First-principles data

| Crystal | Symmetry | System | Method | Remark | Result | experiment |
|---|---|---|---|---|---|---|
| trigonal IrPbKH₆ | #156 | - | DFT (r2SCAN) | - | lowest zone-center optical phonon frequency (negative if imaginary) 59.42 1/cm; ε∞ (isotropic average) 4.934; directionally averaged long-wavelength refractive index 2.221; linear birefringence (e-ray index minus o-ray index) -0.493 | - |
| ScRh2NiB | P4/mmm | +3% biaxial strain in the (110) plane, other dimensions held | DFT (r2SCAN) | - | lowest zone-center optical phonon frequency (negative if imaginary) 89.21 1/cm | - |
| tetragonal BiSn₃Cd₂Au₄Sb₂ | #121 | - | DFT (r2SCAN) | - | formation enthalpy -0.1 eV atom⁻¹ | - |
| KNbO3 | P4mm | -2% uniaxial strain along [001] | hybrid DFT (HSE06) | - | computed band gap Eg 2.9 eV | - |
| tetragonal hafnium diphosphide | #129 | - | revTPSS | - | DOS within ~0.2 eV of EF 0.312 states/eV per atom | - |
| monoclinic yttrium tantalate | #12 | - | SOGGA11 | doubtful: it includes the strain energy of another functional's geometry | formation enthalpy -3.0 eV atom⁻¹ | YTaO4 (M' monoclinic, P2/c): formation enthalpy -2067 kJ/mol (powder, 298 K, oxide melt solution calorimetry with literature oxide enthalpies) |
| CaZn2 | Imma | - | DFT-PBEsol | - | atomic volume 20 Å3/atom | - |
| hexagonal Zr₂MgC | #194 | - | DFT (r2SCAN) | - | computed band gap Eg 0.0 eV | - |
| orthorhombic ordered Mg₀.₇₅Zn₀.₂₅O | #47 | +2.4% biaxial strain in the (001) plane | DFT (r2SCAN) | - | atomic volume 10 Å3/atom | - |
| t-hafnia | - | +2.4% biaxial strain in the (100) plane | HISS | - | computed minimum direct band gap 7.132 eV; E_strain 11.69 meV atom⁻¹; average of the two in-plane principal stresses (tension taken as positive) 6.643 GPa | unstrained HfO2 (phase not stated): smallest direct gap 5.9 eV |
| cubic Co₄NiTa | #216 | - | MACE-MPA-0 (machine-learned potential) | - | atomic volume 12 Å3/atom | - |
| SrIn4 | I4/mmm | - | PET-MAD-S 1.6 (machine-learned potential) | - | atomic volume 29 Å3/atom | - |
| monoclinic AgBSeS | #9 | - | DFT (r2SCAN) | - | effective mass of electrons 0.77 mₑ | - |
| cubic ZnPd₂Ni | #225 | on the lattice of NiAu2Zn | optB88-vdW | - | DOS within ~0.2 eV of EF 1.218 states/eV per atom; mean Fermi velocity ⟨vF⟩ 1.703 10⁵ m/s; spin polarization near EF -73.76 %; highest spin magnetic moment among all atomic sites 0.587 μ_B | - |
| HgIn4P4Se | R3m | - | DFT-PBEsol | - | computed band gap Eg 0.2 eV | - |
| rhombohedral Al₃Sc₄N₇ | #160 | - | DFT (r2SCAN) | - | lowest zone-center optical phonon frequency (negative if imaginary) 100.2 1/cm; mean κ_lat (T = 300 K) 16.25 W/(m·K); in-plane (⊥ c) lattice thermal conductivity at 300 K 16.19 W/(m·K); lattice thermal conductivity κL along c at 300 K 16.36 W/(m·K); κl,avg (300 K, no isotope scattering) 16.25 W/(m·K) | - |
| tetragonal SRO | #140 | +1% uniaxial strain along [001] | r2SCAN+SOC | - | DOS within ~0.2 eV of EF 0.256 states/eV per atom; highest spin magnetic moment among all atomic sites 1.425 μ_B; magnitude of the largest atomic orbital magnetic moment 0.031 μ_B | unstrained SrRuO3 (Pnma): ordered moment 1.4 μB (for Ru, neutron powder diffraction) |
| rhombohedral Na₅NCl₂ | #166 | - | DFT-PBEsol | - | formation enthalpy -0.8 eV atom⁻¹ | - |
| tetragonal FeAuI₄ | #82 | - | DFT-PBEsol | not the ground state | atomic volume 36 Å3/atom | - |
| orthorhombic MgCaBaTe₃ | #63 | -1.5% biaxial strain in the (100) plane | DFT (r2SCAN) | - | ε(0) 12 | - |
| cubic Hf₃MgO₄ | #221 | on the lattice of MgHf3N4 | MACE-MPA-0 (machine-learned potential) | - | lowest zone-center optical phonon frequency (negative if imaginary) -84.19 1/cm | - |
| trigonal GaHgRbF₆ | #149 | - | DFT-PBEsol | - | lowest zone-center optical phonon frequency (negative if imaginary) 43.91 1/cm; ε∞ (isotropic average) 2.231; directionally averaged long-wavelength refractive index 1.494; linear birefringence (e-ray index minus o-ray index) -0.112 | - |
| monoclinic scandium orthophosphate | #14 | - | evGW0@r2SCAN | - | computed minimum direct band gap 5.968 eV | - |
| BeMn3Se4 | Cm | - | SevenNet-0+D3(BJ) (machine-learned potential) | doubtful | Voigt–Reuss–Hill shear modulus 15.64 GPa; VRH Young's modulus 41.43 GPa; maximum phonon frequency at Γ (simulation cell) 495.1 1/cm; Poisson's ratio (Hill) 0.325; longitudinal acoustic velocity (polycrystalline average) 3.638 km s⁻¹; polycrystalline transverse sound velocity 1.853 km s⁻¹ | - |
| monoclinic AgSrO₂ | #12 | +2.4% uniaxial strain along [001] | r2SCAN+D3(BJ) | doubtful | ε∞ (isotropic average) 9.305; directionally averaged long-wavelength refractive index 3.050 | - |
| monoclinic Hg₂Cd₂Mg₂TeS₅ | #5 | - | DFT (r2SCAN) | - | longitudinal acoustic velocity (polycrystalline average) 3.866 km s⁻¹; polycrystalline transverse sound velocity 1.782 km s⁻¹; Debye temperature from elastic constants 201.2 K | - |
| cubic ordered Mg₀.₂₅Zn₀.₇₅O | #215 | -3% uniaxial strain along [001] | MN15 | - | computed band gap Eg 4.7 eV | Mg0.25Zn0.75O (alloy, wurtzite, P63mc): band gap 3.8 eV (film, 300 K, optical absorption) |
| orthorhombic Ir₂TiSc | #65 | on the lattice of ScHfIr2 | r2SCAN+SOC | - | DOS within ~0.2 eV of EF 0.618 states/eV per atom; mean Fermi velocity ⟨vF⟩ 3.955 10⁵ m/s | - |
| cubic indium tantalate | #216 | - | hybrid DFT (HSE06) | - | cell parameter a 8.887 angstrom; density ρ 3.405 g/cm^3; mean NN distance 1.864 angstrom | - |
| monoclinic AlCuSeS | #9 | - | SevenNet-0 (machine-learned potential) | - | bulk modulus B 68 GPa | - |
| rhombohedral ordered AlP₀.₇₅As₀.₂₅ | #166 | - | HSE12s | - | DOS within ~0.2 eV of EF 0.199 states/eV per atom | - |
| trigonal ordered Sn₀.₅Ge₀.₅ | #164 | at 4 GPa | GFN1-xTB (tight binding) | - | atomic volume 27 Å3/atom | - |